Crystal, Symmetry, System, Functional, Remark, Result, measured
AgGaSSe, -, "sheet, on the lattice of InGaSSe", GGA-PBE, -, electronic DOS in a window of about ±0.2 eV centered on the Fermi energy 0.625 states/eV per atom, -
lonsdaleite germanium, -, -, GGA-PBEsol, -, cell volume per atom 22.8 Å³ per atom, "Ge (Fd-3m): volume = 22.64 Å³/atom (298 K, diffraction)"
tungsten titanium oxide WTi3O8, Cm, "biaxial ε∥ = -1.6%, (001) plane", GGA-PBEsol, -, cell volume per atom 11.0 Å³ per atom, -
titanium tin sulfide Ti2Sn3S10, C2/m, [010] axis strained uniaxially by +1.5%, PBE+D3(BJ), -, calculated band gap Eg 0.50 eV, -
cesium lanthanum bromide Cs3LaBr6, Fm-3m, -, r²SCAN, doubtful, harmonic average of the effective mass of holes over crystal directions 2.752 mₑ, -
double perovskite barium zinc tungstate, -, -, GGA-PBEsol, -, calculated band gap Eg 2.94 eV, -
GeSi7, Amm2, +0.5% uniaxial strain along [001], GGA-PBEsol, -, unit cell dimension a 3.866 Å; lattice parameter b 7.724 Å; lattice parameter c 10.98 Å; crystallographic density Dx 2.728 g/cm³; average nearest-neighbour interatomic distance 2.361 Å; smallest first-neighbour distance of germanium 2.389 Å, -
ordered Ta0.25Nb0.75Te2, P2/m, -, r²SCAN, -, electronic DOS in a window of about ±0.4 eV centered on the Fermi energy 0.591 states/eV per atom, -
ordered In0.5Ga0.5AlO3, R3, "biaxial ε∥ = +2.4%, (0001) plane", MACE-MPA-0 (machine-learned potential), -, cell volume per atom 10.4 Å³ per atom, -
nickel phosphorus trisulfide, C2/m, sheared by +4.5% between the [100] and [010] axes, LDA, doubtful: the gap is so narrow that the bands may be inverted, conduction-band effective mass 1.11 mₑ, -
Sr3Zr3Co2Ni2 intermetallic, Cm, "biaxial ε∥ = +1%, (100) plane", GGA-PBEsol, -, electronic DOS in a window of about ±0.2 eV centered on the Fermi energy 0.982 states/eV per atom; elastic strain energy 0.977 meV/atom; mean biaxial stress (tension positive) 0.809 GPa, -
ordered Na0.5Li0.5LaHf2O6, P1, -, GGA-PBEsol, -, cell volume per atom 12.9 Å³ per atom, -
Ge3ZrHf2O9, P4/mmm, -, PBE0@PBE, -, calculated minimum direct energy gap 3.657 eV, -
ordered Sc0.75Al0.25N, P4/mmm, [110] axis strained uniaxially by +2.4%, PET-OMAD-S+D3(BJ) (machine-learned potential), -, cell volume per atom 10.4 Å³ per atom, -
lithium silver chloride LiAg3Cl4, P-43m, -, GGA-PBE, -, εs 6.8, -
ordered Pb2Mo0.5W0.5CrO6, I4/mmm, -, MACE-MPA-0 (machine-learned potential), not the ground state; without LO-TO splitting, highest Γ-point phonon frequency 842 cm^-1, -
MoTaS2Te2, P-6m2, -, PBE+D3(BJ), -, calculated band gap Eg 0.00 eV, -
Co6PtNi intermetallic, P-6m2, [11-20] axis strained uniaxially by +1%, GGA-PBEsol, -, cell volume per atom 11.1 Å³ per atom, -
NbSSe, -, sheet, SevenNet-0 (machine-learned potential), -, min. optical phonon freq. at Γ (imag. as negative) 132.8 cm^-1, -
tantalum vanadium sulfide TaVS5, I4mm, -, GGA-PBE, -, cell volume per atom 31.9 Å³ per atom, -
Y3Si6N11, P4bm, at 9 GPa, r²SCAN, -, volumetric change -5.453 %, -
SnSSe, -, "sheet, uniaxially strained by -2.4% along a shortest lattice vector", r²SCAN, doubtful, electron affinity (EA) 5.38 eV, -
calcium scandium tantalum oxide Ca2ScTaO6, P4/mmm, -, vdW-DF-cx, -, cell volume per atom 12.8 Å³ per atom, -
BaPbTi2O6, Pmm2, +1.5% biaxial strain in the (100) plane, MACE-MPA-0 (machine-learned potential), -, elastic strain energy 1.983 meV/atom; mean biaxial stress (tension positive) 1.452 GPa, -
Na6Cl5Br, Cmmm, "biaxial ε∥ = -1%, (010) plane", rev-vdW-DF2, -, harmonic average of the effective mass of holes over crystal directions 1.302 mₑ, -
zinc-blende cadmium selenide, F-43m, at the lattice parameters of HgSe, PBE0, -, calculated band gap Eg 2.07 eV, "unstrained CdSe (zincblende, F-43m): band gap = 1.7 eV (300 K)"
Sb3B5N8, P3m1, -, GGA-PBEsol, -, electronic DOS in a window of about ±0.4 eV centered on the Fermi energy 0.090 states/eV per atom, -
ZnSnS2, P4mm, at 1 GPa, LDA, -, Fermi velocity averaged over the Fermi surface 5.389 10⁵ m/s, -
AlBN2, P-6m2, at 3 GPa, PET-MAD-S 1.6+D3(BJ) (machine-learned potential), -, min. optical phonon freq. at Γ (imag. as negative) -292.1 cm^-1, -
ordered In0.25Ga0.25Al0.5Sb, P-4m2, -, PET-MAD-S 1.6 (machine-learned potential), -, cell volume per atom 30.7 Å³ per atom, -
cubic PTO, -, -, GGA-PBE, -, shear modulus (VRH average) 91.00 GPa; Hill-averaged Young's modulus 232.4 GPa; C11 285.3 GPa; C12 118.3 GPa; C44 96.37 GPa, "C11 = 234 GPa (cubic paraelectric, 783 K), C44 = 62 GPa (cubic paraelectric, 783 K); PbTiO3 (P4mm): Young's modulus = 81 GPa (298 K)"
ordered CdS0.125Se0.5Te0.375, P3m1, -, PET-OMAD-S (machine-learned potential), without LO-TO splitting, highest Γ-point phonon frequency 270 cm^-1, -